LDA run on rock-salt HfC [Fm-3m], (001) surface, 9.2 Å film finished: density of states within about 0.2 eV of the Fermi energy = 0.161 states/eV per atom
r2SCAN run on HfTi3N4 [Cmmm], Pb substituting for Ti (site 2 of 2), 8.33% Pb finished: unit cell dimension a = 6.153 Å, b-axis length = 8.761 Å, lattice parameter c = 3.134 Å, doped-site bond distance d_avg, averaged over the 6 nearest neighbours = 2.339 Å, change in average atomic volume = 4.878 %
EAM (force field) run on NiTi [P21/m], (010) surface, 6.0 Å film finished: E_surf = 1.63 J m⁻²
PET-OMAD-S+D3(BJ) (machine-learned potential) run on BiSbSe₂Te [C2/m], freestanding sheet, 1L nanosheet finished: energy of cleavage = 0.69 J m⁻²
r²SCAN+D3(BJ)-ATM run on MoRu(110) surface [Pm3̄m], 11.0-Å-thick slab (remark: doubtful: the cells may differ in a second way, such as a distortion that only some of them made, so their differences needn't come from the stated change) finished: density of states within about 0.2 eV of the Fermi energy = 0.936 states/eV per atom
rev-vdW-DF2 run on NbMo₂TiN₄ [P2/m], W-on-Mo substitution (site 2 of 2), with 12.5% tungsten finished: density of states within about 0.4 eV of the Fermi energy = 0.340 states/eV per atom
PBEsol run on erbium orthotantalate [I4̄m2] finished: density of states within about 0.2 eV of the Fermi energy = 1.070 states/eV per atom, spin polarization around the Fermi energy = -100 %, maximum site-projected spin moment = 2.860 μ_B
PBE+D3 run on α-cristobalite germanium(IV) oxide(001) surface, 9.0-Å-thick slab finished: ionization energy = 7.93 eV
PBE run on Na₂LiCo₃O₆(100) surface [C2/m], 12.6-Å-thick slab finished: ionization energy = 3.11 eV
revPBE run on rutile osmium(IV) oxide, Bi-on-Os substitution, 1 in every 8 substituted finished: density of states within about 0.4 eV of the Fermi energy = 0.552 states/eV per atom
PBE run on iron monoboride(001) surface [Pnma], 5.9-Å-thick slab finished: net magnetic moment μ = 0.87 Bohr magnetons per atom
PBEsol run on HfOTe(112̄0) surface [P3m1], 5.3-Å-thick slab finished: electron affinity = 4.23 eV
PET-OMat-S (machine-learned potential) run on CdAg3 [Pm-3m] finished: V/N = 18.6 Å³ per atom
PBE run on δ-TaNi₃(100) surface, 4.3-Å-thick slab finished: average nearest-neighbor distance ⟨d_NN⟩ = 2.452 Å, distance between the top and bottom atomic planes of the slab = 2.211 Å, shortest nearest-neighbor distance = 2.450 Å
rev-vdW-DF2 run on zirconium(III) nitride [P6₃/mmc], neutral vacant Zr site, 36-atom supercell at +1.5% equibiaxial strain parallel to (0001), Zr-rich growth conditions (remark: doubtful: it includes the strain energy of another functional's geometry) finished: formation energy = 4.66 eV
PBEsol run on Ga₃PSb₂ [P3m1], neutral vacant P site, 24 atoms per supercell finished: mean radial displacement of the defect's first coordination shell (positive outward) = -0.524 Å, maximum change in position of a host atom = 1.992 Å
r²SCAN+D3(BJ)-ATM run on TiAgAl₂(110) surface [P4/mmm], 10.2-Å-thick slab finished: E_surf = 1.68 J m⁻²
PBEsol run on V2N [I41/amd], (110) surface, 5.6 Å film finished: E_surf = 3.10 J m⁻²
PBEsol run on Ta₂NbSi₆ [C222] (remark: without LO-TO splitting) finished: highest phonon wavenumber at q = 0 (without LO–TO splitting) = 408 1/cm
PBE run on Hf₂ZrTiO₈ [I4̄2m], neutral vacant O site (3-fold site), 24 atoms per supercell finished: mean radial displacement of the defect's first coordination shell (positive outward) = -0.028 Å, maximum change in position of a host atom = 0.195 Å
PBEsol run on InGa₂P₂Sb(112̄0) surface [P3m1], 4.1-Å-thick slab finished: E_surf = 0.38 J m⁻²
PBE run on gold(110) surface, 4.3-Å-thick slab finished: work function = 5.20 eV; vs lab value: work function = 5.37 eV (fcc, (110) face)
LDA run on CsTlClI(110) surface [P4mm], 10.2-Å-thick slab finished: electron affinity = 2.48 eV
PBEsol run on PbAl₂HfO₆(112̄0) surface [P3̄m1], 7.0-Å-thick slab finished: ionization energy = 4.73 eV
revPBE run on HfNb₂Mo₃N₆ [P6̄2m] finished: density of states within about 0.4 eV of the Fermi energy = 0.354 states/eV per atom
PBE+D3(BJ) run on WMoTe4 [Pm] finished: formation energy = -0.17 eV atom⁻¹
r2SCAN run on Mo₆C₅(110) surface [C2/m], 8.9-Å-thick slab finished: work function = 4.00 eV
r2SCAN run on SrCu2Sb2 [P4/nmm], (100) surface, 6.9 Å film (remark: doubtful: it includes the strain energy of another functional's geometry) finished: E_surf = 0.66 J m⁻²
r²SCAN+D3(BJ) run on o-silicon monophosphide, freestanding sheet, 1L nanosheet (remark: doubtful) finished: electron effective mass = 0.25 mₑ
r2SCAN run on Y₂Pd₂Pb [P4/mbm] finished: unit cell dimension a = 7.785 Å, lattice parameter c = 3.714 Å; vs lab value: a = 7.726, c = 3.678 Å (diffraction)
optB88-vdW run on Sc₃Al₂InN₆ [C2/m] (remark: doubtful) finished: hole effective mass m_h* harmonically averaged over directions = 0.729 mₑ
PBEsol run on niobyl phosphate [P4/nmm] finished: static relative permittivity = 11.9